Computed values

LaPdGa₃ (I4mm) | r²SCAN | density of states within about 0.2 eV of the Fermi level: 0.416 states/eV per atom
CoAu₃ (R-3m) | AM05+SOC | density of states within about 0.2 eV of the Fermi level: 0.904 states/eV per atom | largest spin moment on one atom: 1.851 μB | largest orbital moment on one atom, in size: 0.107 μB
BaRh₂Si (R-3m) | r²SCAN | density of states within about 0.2 eV of the Fermi level: 0.393 states/eV per atom | mean Fermi velocity: 4.685 10⁵ m/s | Drude plasma energy (mean over directions): 3.613 eV | Drude plasma energy (in the basal plane): 4.004 eV | Drude plasma energy (along c): 2.662 eV | resistivity times mean free path, ρλ (mean over directions): 20.28 10⁻¹⁶ Ω m²
MnFe₂Pd₃ (P4/mmm) | DFT-LDA (remark: not the ground state) | density of states within about 0.2 eV of the Fermi level: 0.784 states/eV per atom | spin polarisation near the Fermi level: -55.72 % | largest spin moment on one atom: 3.552 μB
ScPdGe (P-62m) | AM05 | density of states within about 0.2 eV of the Fermi level: 0.567 states/eV per atom
Ba₂SrSc (Pmmm) | TM | density of states within about 0.2 eV of the Fermi level: 1.461 states/eV per atom | mean Fermi velocity: 2.139 10⁵ m/s
TaHfWMo (F-43m), lattice parameters set to TaNbWMo values | MS2 | density of states within about 0.2 eV of the Fermi level: 1.068 states/eV per atom | mean Fermi velocity: 5.852 10⁵ m/s
BaLaZn2Si2 (P-3m1), -2% biaxial strain in the (0001) plane | GGA-PBEsol | density of states within about 0.2 eV of the Fermi level: 0.635 states/eV per atom | energy relative to the unstrained cell: 9.354 meV/atom | mean in-plane stress, positive in tension: -3.262 GPa
NbWAlCu (Pmm2), on the lattice of NbWIrCu | r2SCAN+SOC | density of states within about 0.2 eV of the Fermi level: 0.615 states/eV per atom | mean Fermi velocity: 3.209 10⁵ m/s
TiNi2Pb (Fm-3m), on the lattice of TiNi2Sn | GGA-PBEsol | density of states within about 0.2 eV of the Fermi level: 0.612 states/eV per atom | mean Fermi velocity: 3.264 10⁵ m/s | largest spin moment on one atom: 0.000 μB
CuFeSb (P4/nmm) | PBEsol+SOC | density of states within about 0.2 eV of the Fermi level: 0.480 states/eV per atom | largest spin moment on one atom: 2.419 μB | largest orbital moment on one atom, in size: 0.083 μB [measured: ordered moment 1.5 μB (for Fe, neutron powder diffraction)]
HfSeTe (P3m1), +3.6% [11-20] uniaxial strain, lateral dimensions fixed | DFT-LDA | density of states within about 0.2 eV of the Fermi level: 0.226 states/eV per atom
CaNiO₂ (Cmcm) | DFT-LDA | density of states within about 0.2 eV of the Fermi level: 0.444 states/eV per atom | spin polarisation near the Fermi level: -29.11 % | largest spin moment on one atom: 0.328 μB
Pd3Ag (Pm-3m), -2.25% biaxial strain in the (001) plane, other dimensions held | MN12-SX | density of states within about 0.2 eV of the Fermi level: 0.555 states/eV per atom
CaPtSiGe₂ (I4mm) | HSE | density of states within about 0.2 eV of the Fermi level: 0.279 states/eV per atom
ScZnIn (F-43m) | HSE | density of states within about 0.2 eV of the Fermi level: 0.170 states/eV per atom | mean Fermi velocity: 4.507 10⁵ m/s | shear modulus (Hill average): 47.19 GPa | Young's modulus (Hill average): 115.8 GPa | elastic constant C11: 125.5 GPa | elastic constant C12: 43.05 GPa